First-principles data

With r2SCAN, we obtain for the magnesium zinc titanium oxide MgZnTiO4 (space group P4122, tetragonal) a net spin moment of 0.00 μB per atom. With r²SCAN+rVV10, we obtain for the lanthanum aluminum carbide La3AlC3 (space group Pmma, orthorhombic) a volume per atom of 21.7 Å3/atom. Calculations on TlGeTa2Te2 (space group P63/mmc, hexagonal) with r²SCAN+rVV10 yield an E_form of -0.21 eV/atom. Calculations on LiFeAsO3 (space group P1, triclinic) with r²SCAN+U yield a net spin moment of 0.00 μB per atom. Calculations on the terbium iron antimonide Tb6FeSb2 (space group P-62m, hexagonal) with r2SCAN (remark: 4f levels left out) yield a theoretical electronic band gap of 0.00 eV. Calculations on the calcium titanium vanadium nitride CaTi6VN8 (space group Fm-3m, cubic) with r2SCAN yield a modulus of rigidity (G) of 189 GPa and an elastic modulus of 459 GPa. Calculations on NiSe2O7 (space group C2/c, monoclinic) with r²SCAN+U+rVV10 yield an E_form of -0.77 eV/atom. With r²SCAN+rVV10, we obtain for NaLiSr2Th2Cu5Si5 (space group R3m) a volume per atom of 20.3 Å3/atom. When In2O3 (R-3c) is measured, the volume is 12.61 Å³/atom (diffraction). With HSE06, we obtain for rh-indium sesquioxide a volume per atom of 12.7 Å3/atom. Calculations on Ba5Sn3 intermetallic (space group P63/mcm, hexagonal) with r²SCAN+rVV10 yield an E_form of -0.70 eV/atom. With r2SCAN, we obtain for the (211) surface of W2B (space group I4/mcm) an E_surf of 3.28 J/m^2. With r²SCAN+rVV10, we obtain for K2MgBr4 (space group I4/mmm) a modulus of rigidity (G) of 10 GPa and an elastic modulus of 25 GPa. Calculations on the (11-20) surface of BaSe2 (space group P63/mmc) (atoms: as cut) with HSE06, as a correction to r²SCAN+rVV10 yield an ionization potential from the HSE06 hybrid functional of 4.73 eV and an E_vac − EC (HSE06) of 2.28 eV. Calculations on the (0001) surface of Ti4Au2SiN2 (space group P63/mmc) with r2SCAN yield a work function of 4.25 eV. Calculations on AcNiRu intermetallic (space group Imma, orthorhombic) with r2SCAN yield a theoretical electronic band gap of 0.00 eV. With r2SCAN, we obtain for the (110) surface of zirconium molybdenum oxide ZrMoO5 (space group C2/c, monoclinic) an E_surf of 0.51 J/m^2. With r²SCAN+rVV10, we obtain for the zinc indium tantalum nitride Zn2InTaN4 (space group I-42m, tetragonal) a bulk elastic modulus of 162 GPa. Calculations on KBeAs (space group P4/nmm) with r²SCAN+rVV10 yield a modulus of rigidity (G) of 23 GPa and an elastic modulus of 56 GPa. As measured, Co2SiO4 (Pnma) has a volume of 10.54 Å³/atom (diffraction). With r²SCAN+U, we obtain for gamma-cobalt(II) orthosilicate a volume per atom of 9.7 Å3/atom. Calculations on Co2Pt9 intermetallic (space group C2/m, monoclinic) with r2SCAN yield a bulk elastic modulus of 246 GPa. Calculations on Ca4MgTe3Se2 (space group C2/m, monoclinic) with r2SCAN yield a net spin moment of 0.00 μB per atom. Calculations on a neutral O vacancy (V_O) in ordered Sr0.25Ca0.75ZrO3 (space group R3, rhombohedral) (at the O-rich extreme) with r2SCAN yield a formation energy of 7.04 eV. Calculations on a neutral Pt vacancy (V_Pt) in LaPtAu intermetallic (space group Pmma, orthorhombic) (at the Pt-rich extreme) with r2SCAN yield a formation energy of 0.88 eV. With r2SCAN, we obtain for BiTh3N3 (space group C2/m) a bulk elastic modulus of 110 GPa. With r2SCAN, we obtain for barium thiosilicate (space group Pnma, orthorhombic) a net spin moment of 0.00 μB per atom. With r2SCAN, we obtain for the (0001) surface of HfPd2Pt6 intermetallic (space group P-31m, trigonal) (slab: large) an energy of hydrogen adsorption with the regularized-restored SCAN (r²SCAN) functional of -0.45 eV, a r2SCAN-calculated adsorption energy E_ads for OH of 1.00 eV and an E_ads(H) − E_ads(OH) (r²SCAN) of -1.45 eV. Calculations on the lithium zinc titanium sulfide Li2Zn5TiS8 (space group P-4, tetragonal) with r2SCAN yield a bulk elastic modulus of 58 GPa. Calculations on the yttrium magnesium nickel oxide Y2MgNiO6 (space group P21/m, monoclinic) with r²SCAN+U yield a net spin moment of 0.00 μB per atom. With r2SCAN, we obtain for the (213) surface of CuAl2PN4 (space group I-42m) (remark: may be polar) an E_surf of 2.51 J/m^2. Calculations on the calcium cobalt silicide Ca2CoSi (space group R3m, rhombohedral) with r2SCAN yield a modulus of rigidity (G) of 13 GPa and an elastic modulus of 34 GPa. Calculations on Cu3Zn2Al intermetallic (space group P-3m1, trigonal) with r2SCAN yield a volume per atom of 12.6 Å3/atom. With r2SCAN, we obtain for the manganese germanide Mn3Ge (space group I4mm, tetragonal) an E_form of -0.13 eV/atom.